cubic SnTiSr₂O₆ in Fm-3m, No. 225
functional: PBEsol
formation energy: -2.8 eV per atom

monoclinic Pd₄TiHf₂P₄ in Pm, No. 6, ε_[001] = -1.5%, uniaxial
functional: PET-OMat-S (machine-learned potential)
volume: 16 Å³ per atom

monoclinic SnPbMg₂Te₄ in P2/m, No. 10
functional: r²SCAN
remark: doubtful: the gap is so narrow that the bands may be crossed or inverted
computed band gap: 0.1 eV

tetragonal ZrCaO₃ in I4/mcm, No. 140
functional: rigid-ion Morse (force field)
volume: 13 Å³ per atom
experiment: ZrCaO3 (Pm-3m): volume 12.99 Å³/atom (diffraction)